- Au2HfAl in Fm-3m: MS2 ΔEf -0.54 eV atom⁻¹
- orthorhombic ZnSeO3 in Pbca: BEEF-vdW, with its ensemble's spread ΔEf -1.07 eV atom⁻¹; vs experimental value: ZnSeO3 (phase not stated): formation enthalpy -155.9 kcal/mol, or -1.352 eV/atom (298 K)
- L12 Rh3Nb: vdW-DF2 ΔEf -0.50 eV atom⁻¹
- alpha-quartz GeO2 in P3121: r2SCAN+D3 ΔEf -1.78 eV atom⁻¹; vs experimental value: formation enthalpy -131.7 kcal/mol (quartz type)
- defect chalcopyrite HgGa2Se4 in I-4: AM05 ΔEf -0.51 eV atom⁻¹
- LuN in Fm-3m: r2SCAN+D4 ΔEf -2.14 eV atom⁻¹; vs experimental value: formation enthalpy -72.2 kcal/mol (NaCl type)
- tetragonal Fe-Ga compound FeGa3 in P42/mnm: optB88-vdW ΔEf -0.21 eV atom⁻¹; vs experimental value: formation enthalpy -99.2 kJ/mol (powder, 298 K, direct synthesis calorimetry)
- monoclinic sodium titanium oxide Na2Ti6O13 in C2/m: revTPSS ΔEf -2.92 eV atom⁻¹; vs experimental value: formation enthalpy -6320 kJ/mol, or -3.12 eV/atom (powder, 298.15 K, hydrofluoric acid solution calorimetry)
- chalcanthite (CuSO4·5H2O): revPBE+D3 ΔEf -0.99 eV atom⁻¹; vs experimental value: formation enthalpy -2279.7 kJ/mol for CuSO4(H2O)5
- tetragonal neodymium boride NdB4 in P4/mbm: r²SCAN ΔEf -0.64 eV atom⁻¹; vs experimental value: formation enthalpy -266 kJ/mol (give or take 0.016, at 298 K)
- tetragonal lanthanum boride LaB4 in P4/mbm: optB86b-vdW ΔEf -0.60 eV atom⁻¹
- sulvanite NbCu3S4 in P-43m: r2SCANh ΔEf -0.76 eV atom⁻¹